DFT results

formula, symmetry, system, measured, theory, remark, result
titanium mononitride (TiN), -, "(001) slab, 17.0 Å slab", -, MEAM (force field), -, E_surf 1.30 J/m^2
VSiC2, R3m, "Sc substituting for V, 1 in 7", -, PET-OMat-S (machine-learned potential), -, substitutional energy -0.64 eV
TaNbO5, Pmc21, -, -, DFT (PBE), -, atomic volume 17.9 Å³ per atom
antimony triselenide (Sb2Se3), Pnma, "sheet, layer count 2", "Sb2Se3 (orthorhombic, Pbnm setting, Pnma): ionisation energy = 5.13 eV ((100) face, XPS valence band edge and secondary electron cut-off)", PBE0@PBE, -, ionization energy 5.58 eV
CaMgCo4O8, Amm2, -, -, DFT-LDA, -, average distance from Mg to its 8 nearest neighbors 2.211 Å
GeSb2S2Te2, -, "neutral antisite S on the Te sublattice (STe) (next to 3 Sb) in a sheet, 28-atom supercell", -, PBE+D3(BJ), doubtful, EA 5.01 eV
TaSiC2, R3m, -, -, MS2, -, mean density of states in a window of roughly ±0.4 eV centred on EF 0.338 states/eV per atom
Zr5ScGaTe2, Amm2, -, -, DFT (PBEsol), -, atomic volume 21.1 Å³ per atom